[CHGNet 0.3.0 (machine-learned potential)] HfBaAs₂O₈ (P3̄m1): volume = 17.1 Å³ per atom
[DFT (PBEsol)] Y2ScFe9 (R-3m): net magnetic moment = 1.15 μB per atom
[PET-OMat-S+D3(BJ) (machine-learned potential)] KTlS (Pnma): shear modulus (Hill average) = 7.48 GPa, Young's modulus (Hill average) = 19.14 GPa, Poisson's ratio (Hill average) = 0.280, longitudinal speed of sound in a polycrystal = 2.164 km/s, transverse speed of sound in a polycrystal = 1.197 km/s, elastic Debye temperature = 128.9 K
[CHGNet 0.3.0 (machine-learned potential)] Ga5P3As2 (C2), -1% biaxial strain in the (010) plane: energy relative to the unstrained cell = 0.740 meV/atom, mean in-plane stress, positive in tension = -0.514 GPa
[PBEsol+DMFT] Cr₃NbC₄ (Pm3̄m): largest lasting moment of a d shell in the paramagnet = 0.836 μB, largest instantaneous moment of a d shell = 2.067 μB, mass enhancement of the quasiparticles = 1.900
[MACE-MPA-0 (machine-learned potential)] GaAl₂Pt₃Zr₃ (Amm2): volume = 17.9 Å³ per atom
[N12] SnHgAg₂Se₃Te (Cm): shear modulus (Hill average) = 14.10 GPa, Young's modulus (Hill average) = 38.20 GPa, Poisson's ratio (Hill average) = 0.355, longitudinal speed of sound in a polycrystal = 3.134 km/s, transverse speed of sound in a polycrystal = 1.486 km/s, elastic Debye temperature = 161.6 K
[HSE06 hybrid DFT] MgCd2Te3 (Cc): volume = 34.8 Å³ per atom
[MS1] Zn₇Fe (Fm3̄m): net magnetic moment = 0.26 μB per atom
[HSE06+D3(BJ)] C18H10O4 (P-1) (remark: doubtful: the cell isn't fully relaxed): theoretical band gap = 2.17 eV
[r2SCAN+rVV10] C₁₀H₁₀O₂S₂ (C2/c), (010) plane strained biaxially by -0.75% (remark: doubtful): hole mass (harmonic mean over directions) = 3.449 m_e
[OFR2] NiPd₂Si₂ (P3m1) (remark: doubtful: it includes the strain energy of another functional's geometry): formation energy = -0.11 eV per atom
[DFT (PBEsol)] RuPu (Pm3̄m), +1.6% uniaxial deformation along [110] (remark: doubtful): density = 15.63 g/cm³, mean distance to the nearest neighbour = 2.869 Å, shortest distance from Pu to its first shell of neighbours = 2.869 Å, longest distance from Pu to its first shell of neighbours = 2.886 Å, mean transverse strain = -0.784 % [measured: unstrained RuPu (CsCl type, Pm-3m): density 14.87 g/cm³ (X-ray density)]
[DFT (PBEsol)] CaNiN (P4/mmm), -0.8% uniaxial strain along [001]: volume = 14.5 Å³ per atom [measured: unstrained CaNiN (P42/mmc): volume 14.98 Å³/atom (diffraction)]
[r2SCAN meta-GGA] NiSr₂F₆ (P3̄m1) (remark: doubtful): mean electron effective mass = 4.91 electron masses
[SCAN+rVV10] Hf₂S (P6₃/mmc) (remark: doubtful): density of states within about 0.2 eV of the Fermi level = 0.434 states/eV per atom